{"formula": "Ni6TiGe", "sg": "Fm-3m", "xc": "DFT (r2SCAN)", "magnetic moment [μB/atom]": 0.0}
{"formula": "HfCuGe2", "sg": "P4/nmm", "case": "(001) surface", "xc": "DFT (r2SCAN)", "adsorption energy of whole H2O in r2SCAN [eV]": -0.92}
{"formula": "Y3Ge5", "sg": "Fdd2", "xc": "DFT (r2SCAN)", "mean linear thermal expansion at 300 K in the full quasi-harmonic approximation by r2SCAN [10⁻⁶/K]": 15.5, "share of the positive part of the expansion at 300 K that modes with a negative Grüneisen parameter cancel, by r2SCAN [%]": 0.00}
{"formula": "Zn3Au6Sr2", "sg": "R-3c", "xc": "DFT (r2SCAN)", "volume [Å³/atom]": 20}
{"formula": "Sc2GeSe4", "sg": "Fd-3m", "case": "(100) surface", "xc": "r2SCAN+rVV10", "remark": "may be polar", "surface energy [J/m2]": 0.7}
{"formula": "CuNdSrS3", "sg": "Pnma", "xc": "DFT (r2SCAN)", "shear modulus [GPa]": 33, "Young's modulus [GPa]": 82}
{"formula": "AlTaTiC", "sg": "P-3m1", "xc": "DFT (r2SCAN)", "elongation of the equilibrium shape": 1.14, "flatness of the equilibrium shape": 1, "share of the equilibrium shape on its main form of face [%]": 42, "mean surface energy of the equilibrium shape [J/m²]": 2.36, "formation energy of a 5 nm particle [eV per atom]": -0.435, "sphericity of the equilibrium shape": 0.92}
{"formula": "ε-FeSi-type NiSi (110) surface", "case": "no spin", "xc": "DFT (r2SCAN)", "surface energy [J/m2]": 1.0}
{"formula": "TaV5C3", "sg": "C2/m", "case": "(001) surface", "xc": "DFT (r2SCAN)", "surface energy [J/m2]": 2.8}
{"formula": "InAsTe3 (001) surface", "sg": "P21/m", "xc": "RPBE", "adsorption energy of H by RPBE [eV]": 0.80}
{"formula": "cubic Laves phase Al2Y", "lab value": "formation enthalpy -160 kJ/mol (give or take 0.026, at 298 K, by high-temperature Calvet calorimetry)", "xc": "DFT (r2SCAN)", "formation energy [eV/atom]": -0.6}
{"formula": "Ga4SnS4", "sg": "Pa-3", "xc": "r2SCAN, averaged at 300 K, over all directions", "mean hole mass [mₑ]": 1.16}
{"formula": "TlAsSe3", "sg": "R3m", "xc": "r2SCAN+rVV10", "formation energy [eV/atom]": -0.1}
{"formula": "AlMn3C", "sg": "Pm-3m", "lab value": "saturation moment per atom 0.756 μB", "xc": "DFT (r2SCAN)", "magnetic moment [μB/atom]": 0.0}
{"formula": "Bi2Au (100) surface", "sg": "Pa-3", "xc": "DFT (r2SCAN)", "surface energy [J/m2]": 0.3}
{"formula": "Cd2Si2AsP3", "sg": "C2", "xc": "r2SCANh", "volume [Å³/atom]": 22}